Calculated properties

When TiTa2Te4Se2 (space group P3m1, no. 156) is calculated with r2SCAN+rVV10, the DOS(EF) (with SOC) is 0.56 per eV per atom. We ran HSE on Na3TiP3O9N (space group P1) and found that its calculated smallest valence-to-conduction band separation at the same k-point is 3.10 eV. We ran r²SCAN on BaRh3In2 (space group P6/mmm, no. 191) and found that its CIELAB lightness L* is 80, its CIELAB a* is -6, its CIELAB yellow-blue coordinate b* is 12 and its CIELAB chroma is 13. When SrSnIrO6 (space group P-31c) is calculated with r²SCAN, the G is 42.6 GPa, the E-modulus is 112 GPa, the lateral contraction ratio ν is 0.31, the mass density is 6.29 g/cm³, the B is 86.7 GPa and the universal anisotropy index (5G_V/GR + KV/KR − 6) is 0.96. We ran r²SCAN on Cu7ZnAl4 (space group P-1, no. 2) and found that its R(450 nm) is 60 %, its R(550 nm) is 63 %, its R(633 nm) is 63 % and its R(650 nm) is 63 %. When Fe3Ni3Ir2 (space group Immm, no. 71) is calculated with r²SCAN, the DOS(EF) (with SOC) is 0.93 per eV per atom and the E_coh with spin-orbit coupling is 5.10 eV/atom. When Y3Mg3CuZnAl (space group P-6, no. 174) is calculated with r²SCAN, the zz component of the Y electric-field-gradient tensor in its principal axis system is 4.34 ×10²¹ V/m², the EFG asymmetry (Y) is 0.74, the zz component of the Mg electric-field-gradient tensor in its principal axis system is -0.10 ×10²¹ V/m², the EFG asymmetry (Mg) is 0.94, the absolute value of the nuclear quadrupole coupling constant of magnesium is 0.460 MHz and the Mg NQR frequency ν_NQR (highest line) is 0.123 MHz. We ran r2SCAN+U on TlCoF5 (space group C2/c, no. 15) and found that its NN Co–F separation is 2.00 Å and its NN Tl–F separation is 2.09 Å. Measurements on SrIn2S4 (Fddd) find a volume of 25.66 Å³/atom (diffraction). We ran r2SCAN+rVV10 on SrIn2S4 (space group Cccm) and found that its average volume per atom is 25.6 Å³/atom. When Li2HfS3 (space group C2/c, no. 15) is calculated with r²SCAN, the me* is 0.45 m_e. When SrAgSi2 (space group Cmcm, no. 63) is calculated with r²SCAN, the elastic constant C11 is 113 GPa, the elastic constant C12 is 41.3 GPa, the elastic constant C13 is 32.0 GPa, the elastic constant C22 is 154 GPa, the elastic constant C23 is 48.7 GPa and the elastic constant C33 is 126 GPa. We ran r²SCAN on Dy3Os (space group Pnma, no. 62) and found that its D(EF) is 0.63 per eV per atom.